Calculated properties

* LiCuBi₂S₆ (R3, No. 146), +2.4% biaxial strain in the (0001) plane, other dimensions held: DFT (PBE) D(E) averaged from about 0.2 eV below to about 0.2 eV above EF 0.875 states/eV per atom, energy relative to the unstrained structure 9.249 meV/atom, average in-plane normal stress (+ tensile, − compressive) 2.310 GPa
* germanium dioxide (P4₃2₁2, No. 96): DFT (PBEsol) volume 15 Å³/atom; vs experiment: GeO2 (P42/mnm): volume = 9.26 Å³/atom (diffraction)
* Sc₃TaO₇ (C222₁, No. 20), -0.8% biaxial strain in the (010) plane: DFT (PBEsol) directional harmonic mean hole mass ⟨1/mh*⟩⁻¹ 1.814 m_e, energy relative to the unstrained structure 1.786 meV/atom, average in-plane normal stress (+ tensile, − compressive) -2.746 GPa
* GeSi3C3Sn (P3m1): DFT (PBE) cell parameter a 3.379 angstrom, lattice parameter c 11.58 angstrom, crystal density 4.521 g cm⁻³, average distance from each atom to its closest neighbor 2.001 angstrom, minimum first-shell coordination distance d_min of Sn 2.124 angstrom, longest Sn bond length in the first coordination shell 2.245 angstrom
* cupric oxide, nanosheet, on the lattice of SnO: DFT (PBE) electron work function 5.1 eV
* Pb2SbNbO6 (Amm2): HSE06@PBE calculated lowest direct band-gap energy E_dir 2.337 eV
* B2 CoAl (Pm-3m): EAM (force field) VRH shear modulus G 30.34 GPa, Young's modulus (Voigt–Reuss–Hill average) 84.52 GPa, elastic modulus C11 140.6 GPa, elastic modulus C12 126.8 GPa, elastic modulus C44 71.43 GPa, Hill-averaged Poisson ratio 0.393; vs experiment: Young's modulus = 294 GPa (B2)
* Eu₂LaPd₄Zn₄ (Immm, No. 71): PBE+U volume 21 Å³/atom
* BN (F-43m), +2.4% uniaxial strain along [110]: DFT (PBE) minimum optical phonon frequency ω_min at the Γ point (imaginary modes negative) 962.2 cm^-1, mean electronic dielectric constant ε∞ 4.641; vs experiment: unstrained BN (zincblende, F-43m): electronic permittivity = 4.5
* BaSrHf₂O₆ (Fm3̄m, No. 225): DFT (PBEsol) ΔEf -3.4 eV/atom
* HfSnGeSi₃N₈ (Pm, No. 6): HSE06@PBE calculated lowest direct band-gap energy E_dir 3.261 eV
* Ba₃HfNb₂O₉ (P4/mmm, No. 123): r2SCAN meta-GGA ΔEf -3.4 eV/atom
* antiperovskite Ca3SnO (Pm-3m): r2SCAN+rVV10 ΔEf -1.8 eV/atom
* MgCdZnS3 (P3m1), +2.4% biaxial strain in the (0001) plane: DFT (PBE) volume 24 Å³/atom
* LiNbS3 (R3c): r2SCAN meta-GGA ΔEf -1.1 eV/atom
* Cs₂LiInCl₆ (P4/mmm, No. 123): HSE06@PBE calculated lowest direct band-gap energy E_dir 2.545 eV
* Sn₃Ge₂Pb (P3m1, No. 156): DFT (PBE) ΔEf 0.2 eV/atom
* TaWMo₆ (Pm, No. 6), +1% biaxial strain in the (001) plane: DFT (PBEsol) cell parameter a 2.760 angstrom, length of lattice vector b 4.503 angstrom, lattice parameter c 10.22 angstrom, crystal density 12.34 g cm⁻³, average distance from each atom to its closest neighbor 2.683 angstrom, minimum first-shell coordination distance d_min of Ta 2.735 angstrom
* ordered W₀.₅Mo₀.₅S₂ (P6̄m2, No. 187): rev-vdW-DF2 compression modulus 59 GPa
* Ni₁₃Hg₆Tl₃ (P3̄m1, No. 164): DFT (PBE) cell parameter a 8.634 angstrom, lattice parameter c 5.251 angstrom
* MnFeCo₆Si₈ (R3, No. 146): DFT (PBE) calculated band gap Eg 0.0 eV
* Li4SiGeO6 (Cm), -2.4% uniaxial strain along [001]: HSE06@PBE calculated lowest direct band-gap energy E_dir 6.455 eV
* Cd₃HgSe₂Te₂ (Pmm2, No. 25): MACE-MPA-0 (machine-learned potential) VRH shear modulus G 13.01 GPa, Young's modulus (Voigt–Reuss–Hill average) 34.89 GPa, Hill-averaged Poisson ratio 0.341, longitudinal acoustic velocity (polycrystalline average) 3.026 km s⁻¹, shear sound speed (polycrystalline) 1.488 km s⁻¹, Debye temperature from elastic constants 154.2 K
* Sn₂GeSiO₈ (P2/m, No. 10), +3% biaxial strain in the (001) plane: revPBE+D3(BJ) energy relative to the unstrained structure 16.87 meV/atom, average in-plane normal stress (+ tensile, − compressive) 8.607 GPa
* Ge₂SbNbO₆ (Amm2, No. 38): MACE-MPA-0 (machine-learned potential) (remark: without LO-TO splitting) ω_max(Γ) 745 cm^-1
* delta-tungsten mononitride (P6̄m2, No. 187), +2.4% uniaxial strain along [1-100]: DFT (PBEsol) (remark: without LO-TO splitting) ω_max(Γ) 484 cm^-1
* Ba₂GaTaO₆ (P4/mmm, No. 123), +2.4% biaxial strain in the (100) plane, other dimensions held: DFT (PBEsol) average distance from each atom to its closest neighbor 2.154 angstrom, minimum first-shell coordination distance d_min of Ga 2.004 angstrom
* ordered Ge₀.₅Si₀.₅O₂ (Cmmm, No. 65): DFT-LDA directional harmonic mean hole mass ⟨1/mh*⟩⁻¹ 1.245 m_e
* BaCaTi2O6 (P4/mmm), -1.6% uniaxial strain along [110]: CHGNet 0.3.0 (machine-learned potential) energy relative to the unstrained structure 2.319 meV/atom, uniaxial stress (tension positive) -3.722 GPa
* W2ReO9 (P-3m1): MACE-MPA-0 (machine-learned potential) volume 14 Å³/atom
* TiTaCN (R3m), at 4 GPa: DFT-LDA ΔV/V -1.212 %
* CaCuO2 (P4/mmm): DFT (PBEsol) volume 11 Å³/atom